| Formula | Space group | System | Theory | Result | measured |
|---|---|---|---|---|---|
| tetragonal WMoO₆ | No. 99 | uniaxial strain ε = -0.8% along [100] | PBE | atomic volume 14.5 Å^3/atom | - |
| TiPdGe | P-62m | -3% biaxial strain in the (0001) plane | PBEsol | lattice parameter a 6.361 angstrom; lattice parameter c 3.823 angstrom; density ρ 8.438 g/cm³; nearest-neighbor distance averaged over all atoms 2.506 angstrom; smallest first-neighbour distance of titanium 2.663 angstrom; maximum distance from Ti to its first-shell neighbors 3.009 angstrom | unstrained TiPdGe (P-62m): a = 6.603, c = 3.7 Å (293 K, diffraction) |